Calculated properties

| crystal | space group | system | functional | V/N [A^3/atom] | experiment |
|---|---|---|---|---|---|
| InFeAsS | P4/nmm | - | PBE | 19.9 | - |
| ordered AgCl0.5Br0.5 | R-3m | - | PBE | 23.5 | - |
| ordered In0.2Ga0.2Al0.6P | Imm2 | -2.4% biaxial strain in the (010) plane | PET-OMat-S (machine-learned potential) | 21.2 | - |
| ordered Sc0.5Al0.5BN2 | P-42m | - | MACE-MPA-0+D3(BJ) (machine-learned potential) | 8.8 | - |
| Ge3C | P-4m2 | +1.2% biaxial strain in the (110) plane | MACE-MPA-0 (machine-learned potential) | 17.0 | - |
| FeGa3 (iron trigallide) | P42/mnm | +2% biaxial strain in the (001) plane | r2SCAN | 15.8 | unstrained FeGa3 (P42/mnm): volume 16.07 Å³/atom (diffraction) |
| Zr3TiS8 | Amm2 | at 3 GPa | optB88-vdW | 19.7 | - |
| Al3Ni2 | R-3m | +1% uniaxial strain along [0001] | PET-OMat-S (machine-learned potential) | 13.7 | - |
| BiInAu4 | R3 | - | PET-MAD-S 1.6 (machine-learned potential) | 20.9 | - |
| VMg4N4 | P-43m | +1.2% biaxial strain in the (001) plane | MACE-MPA-0 (machine-learned potential) | 12.5 | - |
| ordered Sn0.5Ge0.5O2 | P-421m | - | PBE+D3 | 11.3 | - |
| ordered Ba0.5Ca0.5Se | R-3m | at 6 GPa | PBE | 28.2 | - |
| cubic RbCdF3 | Pm-3m | - | PBEsol | 17.3 | - |
| AgGdGe2O6 | C2/c | - | PBE+U | 14.7 | - |
| ordered PbSnS1.2Te0.8 | Cm | +1.2% biaxial strain in the (100) plane | PBE | 30.9 | - |
| CdAu2Pt4Li | Pmmm | +1.2% biaxial strain in the (001) plane | LDA | 15.4 | - |
| Co2Rh3La8C12 | C2/m | - | PBE | 16.8 | - |
| ordered In0.5Al0.5P0.5Sb0.5 | Pmm2 | +1% biaxial strain in the (001) plane | revPBE+D3(BJ) | 26.8 | - |
| CuAu-type In0.5Ga0.5As | - | - | SevenNet-l3i5 (machine-learned potential) | 26.7 | - |
| Sc3GaO6 | R3 | at 5 GPa | CHGNet 0.3.0 (machine-learned potential) | 11.8 | - |
| TlGaTe2 (thallium gallium telluride) | P4/mmm | - | PBE | 31.7 | TlGaTe2 (I4/mcm): volume 30.48 Å³/atom (diffraction) |
| Y2NBr3 | Ibam | at 1.5 GPa | SevenNet-l3i5 (machine-learned potential) | 24.3 | - |
| Sc2CO | R-3m | +0.8% biaxial strain in the (0001) plane | r2SCAN | 12.2 | - |
| AlB5N6 | P-62m | at 0.5 GPa | PBE+D3(BJ) | 9.4 | - |